Crystal & Space group & lab value & Functional & Result \\
\hline
yttrium scandate & P2$_{1}$/m, #11 & - & r2SCAN+rVV10 & calculated minimum direct band gap 4.999 eV \\
Se6 Sn2 Zr1 & C2/m, #12 & - & r2SCAN+rVV10 & calculated band gap E$_{g}$ 0.3 eV \\
Ga1 Ge1 Rh1 Ru1 & F$\bar{4}$3m, #216 & - & AM05 & frequency of the lowest Γ-point optical mode (negative values denote imaginary frequencies) 180.8 1/cm \\
Co4 Mg1 Se3 Te2 & P1, #1 & - & AM05 & magnetic moment per atom 0.2 Bohr magnetons per atom \\
F6 K1 Pd1 Rb2 & I4/m, #87 & - & hybrid DFT (HSE06) & formation energy -2.3 eV/atom \\
Ge1 K2 Sn1 Te4 & Fmm2, #42 & - & hybrid DFT (HSE06) & calculated band gap E$_{g}$ 1.0 eV \\
molybdenum phosphide & P$\bar{6}$m2, #187 & bulk modulus = 213 GPa (WC-type hexagonal, powder, 300 K, high-pressure synchrotron XRD) & DFT-PBEsol & bulk modulus 238 GPa \\
Mg1 O3 Zn2 & Imm2, #44 & - & DFT (r2SCAN) & mean atomic volume 12 Å³/atom \\